1. RbNa2PO4 [No. 33]: DFT (r2SCAN) magnetic moment 0.0 μB per atom
2. Hf4Pd5Sn4 [P-43m]: DFT (r2SCAN) atomic volume 20 Å³/atom
3. Er2HfS5 [Pbam], (010) surface: r2SCAN+rVV10 surface formation energy 0.3 J m⁻²
4. YGa2 [No. 191]: DFT (r2SCAN) current spin polarisation (positive for majority spin) 0.00 %, minimum plasma energy ħω_p over all directions 4.18 eV, largest plasma energy ħω_p along any direction 5.05 eV, ρ0λ 15.7 10⁻¹⁶ Ω m², best-axis ρλ product 14.5 10⁻¹⁶ Ω m², highest ρλ among the transport axes 18.8 10⁻¹⁶ Ω m²
5. K4Ti9O20 [No. 5]: r2SCAN+U ΔHf -3.1 eV per atom
6. Ti2ReB2 [No. 127]: DFT (r2SCAN) bulk modulus B 263 GPa
7. Co7Ni8Ga [No. 25]: DFT (r2SCAN) atomic volume 11 Å³/atom
8. ThSc2Pd [Cmcm]: DFT (r2SCAN) volumetric mass density 7.42 g/cm³, cohesive energy per atom 4.94 eV per atom, total DOS at the Fermi energy 1.039 per eV per atom
9. LaO(O2) [Cmcm]: Meep, on r2SCAN with the gap of HSE06 wire-grid extinction ratio (ER) at λ = 365 nm 1.4 dB, transmission of the wire grid at 365 nm 85 %
10. Cs4CuSbTe [No. 160], temperature: 300: Boltzmann equation in PET-MAD, on a structure that the potential relaxed and DFT didn't average phonon linewidth-to-frequency ratio at room temperature from the Boltzmann transport equation with a machine-learned interatomic potential 8.69 %
11. defect chalcopyrite zinc aluminum telluride (110) surface: DFT (r2SCAN) (remark: may be polar) surface formation energy 0.5 J m⁻²
12. wurtzite boron monoarsenide: DFT (r2SCAN) atomic volume 14 Å³/atom [experiment: BAs (F-43m): volume 13.63 Å³/atom (diffraction)]